Crystal; Symmetry; Case; Theory; Remark; Result; experiment
In4As3Sb(11-20) surface; P3m1; d_slab = 6.7 Å; PBE; -; electron affinity χ 4.2 eV; -
ScGe2NbO8; I-4; neutral missing O atom (site 1 of 2), 24 atoms per supercell, pure elements as reference; PBEsol; -; formation energy E_f 3.8 eV; -
Ir2PtNiSi4; Pm; Ru replacing Ir (next to 2 Ir, 2 Ni and 6 Si), substituted fraction x = 1/8; PBEsol; -; substitution energy E_sub 0.4 eV; -
FeNbO4; Cmmm; (010) surface, 13.4 Å film; PBEsol; not the ground state; "average nearest-neighbor distance 1.945 angstrom; separation of the film's two opposite outermost atomic planes 12.79 angstrom; minimum interatomic distance 1.910 angstrom"; -
zirconium(IV) sulfide (ZrS2); P21/c; (001) surface plane, d_slab = 15.6 Å; PBEsol; -; electron affinity χ 4.5 eV; -
BeAlB; -; film with its surfaces parallel to the (110) planes, ~9 Å thick, outermost Al replaced by Tl; PBE; doubtful; DOS within ~0.2 eV of EF 0.330 states/eV per atom; -
Ti2Ta2Si3Ge; Pm; -; PBE; -; DOS within ~0.4 eV of EF 0.615 states/eV per atom; -
WGeSi; I4mm; -; PBE; -; cell volume per atom 15 A^3/atom; -
La3Sn; Pm-3m; Al replacing Sn, substituted fraction x = 1/8; PW91; doubtful: it includes the strain energy of another functional's geometry; substitution energy E_sub 1.1 eV; -
TaRe2; I4/mmm; (110) surface, 8.9 Å film; PBE; -; DOS within ~0.2 eV of EF 0.798 states/eV per atom; -
Ga2PAs; R3m; (11-20) surface, 9.7 Å film; HSE06+D3(BJ)-ATM; -; computed bandgap 1.4 eV; bulk Ga2PAs (alloy, F-43m): band gap = 2.0 eV (300 K)
ZrSnS4; P2/m; 2D sheet, 4 layers thick; PBE+D3(BJ); -; electron affinity χ 6.4 eV; -
eta-AuSn4; Ccce; (001) surface, 9.8 Å film; PBEsol; -; DOS within ~0.2 eV of EF 0.450 states/eV per atom; -
Ni2GaAs; Pmc21; -; PET-OMat-S (machine-learned potential); -; bulk modulus B 125 GPa; -
CsRbCl2; P4/mmm; Sr replacing Rb, 1-in-8 doping, with +2% equibiaxial strain parallel to (001); PBE+D3(BJ); doubtful: it includes the strain energy of another functional's geometry; substitution energy E_sub 1.6 eV; -
Ge2SiC(100) surface; Pmn21; d_slab = 6.2 Å; PBEsol; -; DOS within ~0.2 eV of EF 0.213 states/eV per atom; -
In3Al2P2As3(11-20) surface; R3m; d_slab = 6.2 Å; PBEsol; -; surface energy 0.7 J/m^2; -
V2N3; P-3m1; -; LDA; -; DOS within ~0.4 eV of EF 0.467 states/eV per atom; -
GeBi2Te4; R3m; 2D sheet, 2 layers thick; rSCAN; doubtful; electron affinity χ 5.4 eV; -
ditungsten boride (W2B); I4/mcm; (101) surface plane, d_slab = 5.4 Å; PBEsol; -; surface energy 3.7 J/m^2; -
L10 FeNi; -; -; MEAM (force field); doubtful: the cell and its end members may not have kept one structure; mixing energy relative to Fe and Ni in the Fm-3m structure -83.61 meV/atom; -
Ta3NbS7Se; P3m1; Sb replacing Se, substituted fraction x = 1/4; optB88-vdW; doubtful; DOS within ~0.4 eV of EF 0.632 states/eV per atom; -
Cu2InGaO4; P-3m1; (11-20) surface, 4.8 Å film; PBE; -; VBM depth below vacuum 4.7 eV; -
L10 NiZn(110) surface; -; d_slab = 7.7 Å; PBE; -; "average nearest-neighbor distance 2.487 angstrom; separation of the film's two opposite outermost atomic planes 5.938 angstrom; minimum interatomic distance 2.447 angstrom"; -
SnSSe; P2/m; 2D sheet, layer count 1; PBE0; -; computed lowest direct bandgap 2.376 eV; -
AgCuS; Cmcm; (010) surface, 10.1 Å film; PBEsol; -; VBM depth below vacuum 4.9 eV; -
Ti2HfCN2; Immm; -; PBEsol; doubtful: it includes the strain energy of another functional's geometry; formation enthalpy -1.6 eV per atom; -
PbCdTe2; R3m; sheet, 2 layers; PBE+D3(BJ); -; energy of cleavage 0.3 J/m^2; -
Sn3SiO8; P2; -; PBE; doubtful; hole conductivity effective mass (directional harmonic mean) 2.242 m₀; -
Ca12N4As3P; Pm; -; PBE; -; formation enthalpy -1.1 eV per atom; -
AuInSn; -; film with its surfaces parallel to the (110) planes, ~9 Å thick, outermost In replaced by Bi; PBE; -; vacuum work function 4.1 eV; -
MgZn3O4; P-43m; neutral Mg-on-Zn antisite defect, 32 atoms per supercell, pure elements as reference; PBE; doubtful; formation energy E_f -2.4 eV; -